Calculated properties

* hexagonal tungsten phosphide (P6_3mc): MACE-MPA-0 (machine-learned potential) atomic volume 16 Å3/atom [lab value: WP (Pnma): volume = 14.39 Å³/atom (diffraction)]
* orthorhombic Ge9 Pb1 (Imm2): DFT (PBE) (remark: doubtful) N(E) within ~0.2 eV of EF 0.075 states/eV per atom
* sinoite (disilicon dinitride oxide), +3.6% biaxial strain in (010), no Poisson relaxation: DFT-LDA theoretical band gap 4.2 eV
* trigonal Ge1 Si2 (P3m1): PET-OMat-S (machine-learned potential) atomic volume 21 Å3/atom
* monoclinic In1 N6 Sc5 (P2/m): DFT (PBE) unit cell dimension a 5.567 angstrom, b 3.219 angstrom, unit-cell parameter c 7.863 angstrom, volumetric mass density 4.993 g/cm3, mean nearest-neighbour (NN) spacing 2.246 angstrom, interaxial angle β in the conventional cell 90.29 °
* tetragonal platinum(II) sulfide (P4_2/mmc): MACE-MPA-0 (machine-learned potential) (remark: without LO-TO splitting) ω_max(Γ) 393 cm⁻¹
* trigonal ordered PbS0.5Se0.5 (P3m1): TPSS E_f -0.5 eV/atom
* ordered Bi2S1.5Te1.5, nanosheet, uniaxial strain of +1% in the sheet plane, transverse to the shortest primitive vector: DFT (PBEsol) electron effective mass m* 0.11 m0
* tetragonal ordered In0.5Al0.5P (P-4m2), +1% strain along [001], no Poisson relaxation: DFT (PBEsol) (remark: without LO-TO splitting) ω_max(Γ) 406 cm⁻¹
* Ga6PAs5 (Cm): DFT (PBEsol) atomic volume 22 Å3/atom
* orthorhombic In1 N6 Sc4 Y1 (Amm2), -2.4% isotropic strain within the (001) plane: r2SCAN meta-GGA atomic volume 14 Å3/atom
* rhombohedral Fe1 O3 Zr1 (R-3), lattice fixed to that of MnZrO3: DFT (PBEsol) largest local magnetic moment (spin contribution) 3.552 μB